Simulation summary

formula	symmetry	system	theory	result	experimental value
MgScNO	P4/mmm	+1.2% uniaxial strain along [001]	WC	strain energy E_s 1.409 meV per atom; σ (uniaxial, tension positive) 3.487 GPa	-
Cu2CaSnSSe3	Cm	-	vdW-DF	electron effective mass m* 0.16 m0	-
V2AlC MAX phase	P63/mmc	-1% biaxial strain in the (10-10) plane	r2SCAN meta-GGA	intrinsic resistivity at 300 K 17.6 uOhm cm	unstrained V2AlC (P63/mmc): resistivity 25 μΩ cm (300 K)
Ac4N2Se3	C2/m	-	DFT (PBEsol)	volume per atom 27.4 Å^3/atom	-
MnIr3	P2/m	-	r²SCAN+rVV10	volume per atom 13.9 Å^3/atom	-
Al2ZrO5	Cmcm	+1% biaxial strain in the (001) plane, other dimensions held	OFR2	strain energy E_s 2.703 meV per atom; mean in-plane stress σ_∥ (positive = tensile) 4.175 GPa	-
LaScCu2	P4/mmm	on the lattice of LaScZn2	PET-OMat-S (machine-learned potential)	lowest optical phonon frequency at Γ (imaginary shown as negative) 59.75 cm-1	-
Sc2Al	I4/mmm	-	DFT (PBEsol)	basal-plane ρλ 13.63 10⁻¹⁶ Ω m²; c-axis resistivity–mean free path product 22.05 10⁻¹⁶ Ω m²	-